DFT results

PBEsol gives CrB-type GaLa [Cmcm, no. 63] a cell volume per atom of 26.5 A^3/atom.

r2SCAN+D3(BJ) predicts that YNbO4 [P2/c] has a cell volume per atom of 12.1 A^3/atom. Experimentally, YNbO4 (C2/c) has a volume of 12.22 Å³/atom (diffraction).

MACE-MPA-0+D3(BJ) (machine-learned potential) predicts that monoclinic Bi5SbTe9 [Cm, no. 8] has a cell volume per atom of 33.5 A^3/atom.

r²SCAN gives orthorhombic Ni4Si4Zr3 [Immm, no. 71] a cell volume per atom of 14.2 A^3/atom.

PBEsol+D3(BJ) gives cubic Al2O6PbSr [Fm-3m, no. 225] a cell volume per atom of 10.5 A^3/atom.

r²SCAN gives CsNaCdO2 [C2/c] a cell volume per atom of 19.0 A^3/atom.

rev-vdW-DF2 predicts that Ge4Ga4Bi4Se3S [P3m1] has a cell volume per atom of 28.0 A^3/atom.

r²SCAN predicts that monoclinic Gd2NbO8Ta [P2, no. 3] has a cell volume per atom of 12.6 A^3/atom.

PBEsol predicts that monoclinic BeTe2Zn [Cm, no. 8] has a cell volume per atom of 24.8 A^3/atom.

PBEsol predicts that hexagonal CoMg7Zn [P-6, no. 174] has a cell volume per atom of 19.2 A^3/atom.

HSE06 predicts that trigonal CdCo2F6 [P-31m, no. 162] has a cell volume per atom of 13.0 A^3/atom.

MACE-MPA-0 (machine-learned potential) predicts that zinc aluminate spinel has a cell volume per atom of 9.8 A^3/atom. Experimentally, it has a volume of 9.46 Å³/atom (diffraction).

r²SCAN predicts that hexagonal Lu3NiPb3Pd2 [P-6, no. 174] has a cell volume per atom of 21.2 A^3/atom.

r²SCAN predicts that orthorhombic Ga2GePd8 [Immm, no. 71] has a cell volume per atom of 15.0 A^3/atom.

HSE06+D3 predicts that triclinic Al2Te5 [P-1, no. 2] has a cell volume per atom of 33.0 A^3/atom.

PBEsol predicts that monoclinic F5GaGe [C2/c, no. 15] has a cell volume per atom of 13.5 A^3/atom.